| compound | symmetry | case | theory | remark | result | measured |
|---|---|---|---|---|---|---|
| Mn5V7C4 | P4/mmm | - | r2SCAN | - | G 119 GPa; Young's modulus of elasticity 285 GPa | - |
| Fe3YSr2O8 | P4/mmm | - | r2SCAN+U | - | D_calc 5.31 g/cc; formation energy ΔE_cp relative to the most competing phases -6 meV atom⁻¹ | - |
| orthorhombic lanthanum rhodate | - | - | HSE06 | - | theoretical E_g^dir 2.13 eV; theoretical band gap in the presence of spin-orbit coupling 2.11 eV | band gap 1.35 eV, band gap 1.6 eV (perovskite, approximate value) |
| OsBa2C2 | P4122 | - | r2SCAN | - | E_f -0.03 eV/atom | - |
| Ca3Si4 | P63/m | (10-10) surface | r2SCAN | may be polar | γ_surf 0.98 J m-2 | - |
| silver(II) fluoride | P41212 | - | HSE06 | - | theoretical band-gap energy 2.58 eV | AgF2 (alpha-AgF2, Pbca): band gap 2.2 eV (ceramic, spectroscopic ellipsometry) |
| Cu2Ge2Te3 | P21 | - | r2SCAN+rVV10 | - | total magnetic moment per atom 0.00 μ_B/atom | - |
| AlCo4Mn2Si | R-3m | - | r2SCAN | - | D_calc 7.50 g/cc; formation energy ΔE_cp relative to the most competing phases -9 meV atom⁻¹; cohesive energy 4.64 eV/atom; electronic density of states at the Fermi level N(E_F) 0.36 per eV per atom | - |
| HgCuO2 | C2/m | - | r2SCAN+U+rVV10 | - | G 18 GPa; Young's modulus of elasticity 48 GPa | - |
| silicon tetraiodide | I-42m | - | HSE06 | - | theoretical E_g^dir 3.71 eV | - |
| Hf3VRu8Ge4 | Pm-3m | - | PBEsol | - | average volume per atom 14.4 Å³ per atom | - |
| Ir5Mo4Ge | P4/mmm | - | r2SCAN | - | average volume per atom 15.3 Å³ per atom | - |
| SbAs3Te6 | P21/m | - | r2SCAN+rVV10 | - | E_f -0.01 eV/atom | - |
| SnHfTe3 | Pnma | - | r2SCAN | - | D_calc 6.54 g/cc; cohesive energy 3.98 eV/atom | - |
| Ti3S4F | P-3c1 | - | r2SCAN+rVV10 | - | average volume per atom 16.9 Å³ per atom | - |
| 2H-WSeS | P63mc | - | r2SCAN+rVV10 | - | E_f -0.76 eV/atom | - |